Computed values

stannite Cu2CdGeSe4 [I-42m], Ru substituting for Cu, 6.25% Ru
functional: DFT-r2SCAN
lattice constant a: 5.781 Å
lattice constant c: 11.12 Å
mean distance from the doped site to its 4 nearest neighbours: 2.474 Å
change in volume per atom: 0.582 %

silica [P1], neutral Fe_i, 48 atoms/cell
functional: DFT-r2SCAN
remark: doubtful
theoretical widest gap near the Fermi level: 1.525 eV
experimental value: undoped SiO2 (phase not stated): band gap = 9.0 eV (indirect)

Ga4N3As(010) slab [Cm], 8.4 Å thick film
functional: DFT-HSE06
theoretical band gap: 1.5 eV

TiAl3-type Pd3In [I4/mmm], Lu substituting for Pd (site 1 of 2), 1 in 24
functional: DFT-PBEsol
density of states within about 0.4 eV of the Fermi level: 0.431 states/eV per atom

Cr4GeC2As [P-6m2]
functional: OFR2
density of states within about 0.4 eV of the Fermi level: 0.830 states/eV per atom
spin polarisation near the Fermi level: 19.79 %
largest spin moment on one atom: 1.249 μB

YTeO [Cmce]
functional: DFT-HSE06
density of states within about 0.4 eV of the Fermi level: 0.144 states/eV per atom

NbMo2CrN4 [P3m1], Sb_Nb, 1 out of 4
functional: DFT-r2SCAN
lattice constant a: 2.820 Å
lattice constant c: 11.50 Å
mean distance from the doped site to its 6 nearest neighbours: 2.445 Å
change in volume per atom: 2.156 %

Ti6Ga2O(111) slab [Fm-3m], 4.6 Å thick film
functional: SG4
remark: doubtful: it includes the strain energy of another functional's geometry
surface energy: 2.4 J/m²

HfTaTi2Se8 [C2/m], two-dimensional structure, 1L
functional: r²SCAN+D3(BJ)
cleavage energy: 0.4 J/m²

RuNiCu [P3m1], neutral Ni_Cu, relative to the pure elements, supercell of 27 atoms
functional: r²SCAN+rVV10
defect formation energy: 0.0 eV

Au8CdInSb6 [Immm]
functional: DFT-r2SCAN
volume: 23 Å³ per atom

TaWSi(010) slab [Ima2], 6.0 Å thick film
functional: DFT-r2SCAN
theoretical band gap: 0.0 eV

Au2Zn2Al(110) slab [Cmc2_1], 12.5 Å thick film
functional: PET-OMat-S (machine-learned potential)
remark: doubtful: the cells may differ in a second way, such as a distortion that only some of them made, so their differences needn't come from the stated change
surface energy: 0.9 J/m²

Ni3Si4(001) slab [C2/m], 4.5 Å thick film
functional: MS-PBEl
work function: 4.5 eV

CaNiAl, (010) surface slab, slab thickness of about 8 Å, surface indexed in the ordered cell
functional: HSEsol
theoretical band gap: 0.0 eV

La6Pd12PtZn4 [Im-3m], distant dopant pair
functional: vdW-DF-cx
density of states within about 0.4 eV of the Fermi level: 0.396 states/eV per atom

γ-H4NBr [P4/nmm]
functional: HSE06+D3
volume: 11 Å³ per atom
experimental value: volume = 11.70 Å³/atom (diffraction)

Fe3Al2(010) slab [Fdd2], 6.1 Å thick film
functional: DFT-r2SCAN
remark: doubtful: it includes the strain energy of another functional's geometry
surface energy: 2.1 J/m²

In3Ga2Al2As7 [I-4m2], neutral Al_Ga, 28 atoms/cell
functional: PBEsol0
theoretical widest gap near the Fermi level: 1.777 eV
theoretical gap between filled and empty levels: 1.777 eV

HgZn2STeSe [Cm]
functional: Stillinger-Weber (force field)
bulk modulus: 70 GPa

SnGeBi4Te8, sheet
functional: DFT-HSE06
theoretical widest gap near the Fermi level: 1.004 eV
theoretical gap between filled and empty levels: 1.004 eV

NbVFe2 [P4/mmm], Ti_V, 1 out of 8
functional: DFT-PBEsol
remark: doubtful: it relaxed to a cell whose proportions differ from the given one's by over 8%
substitution energy: -0.1 eV

SrCa2Al(110) slab [P4/mmm], 10.7 Å thick film
functional: SevenNet-0 (machine-learned potential)
surface energy: 0.3 J/m²

Ta3Si(100) slab [I-4], 10.2 Å thick film
functional: DFT-r2SCAN
mean distance to the nearest neighbour: 2.575 Å
distance between the film's outermost nuclei: 9.677 Å
shortest distance between two atoms: 2.497 Å

Mg2HfPt3 [P-3m1]
functional: r²SCAN+SOC
density of states within about 0.4 eV of the Fermi level: 0.437 states/eV per atom

Ta3B2(101) slab [P4/mbm], 8.7 Å thick film
functional: PET-OMat-S (machine-learned potential)
surface energy: 3.5 J/m²

ordered BaAl0.5Ga1.5O4 [P3]
functional: DFT-HSE06
energy of formation: -2.5 eV per atom

TaPt9Ga2 [P4/mmm], neutral Va_Pt (site 1 of 4), 24 atoms/cell
functional: DFT-r2SCAN
density of states within about 0.4 eV of the Fermi level: 0.413 states/eV per atom

RhGa4(001) slab [P-42_1c], 13.0 Å thick film
functional: SCAN
remark: doubtful: it includes the strain energy of another functional's geometry
surface energy: 1.1 J/m²

ordered Sb2S0.5Se1.5Te [Cm]
functional: LAK
theoretical widest gap near the Fermi level: 0.577 eV
theoretical gap between filled and empty levels: 0.577 eV

Fe2Ru3CoAl6 [Amm2]
functional: DFT-r2SCAN
density: 6.932 g/cm³
mean distance to the nearest neighbour: 2.501 Å
lattice constant a: 5.878 Å
lattice constant b: 4.152 Å
lattice constant c: 12.48 Å
mean distance from Fe to its 8 nearest neighbours: 2.557 Å

Ca2Cu2Si(010) slab [C2/c], 11.0 Å thick film
functional: DFT-r2SCAN
mean distance to the nearest neighbour: 2.592 Å
distance between the film's outermost nuclei: 9.873 Å
shortest distance between two atoms: 2.290 Å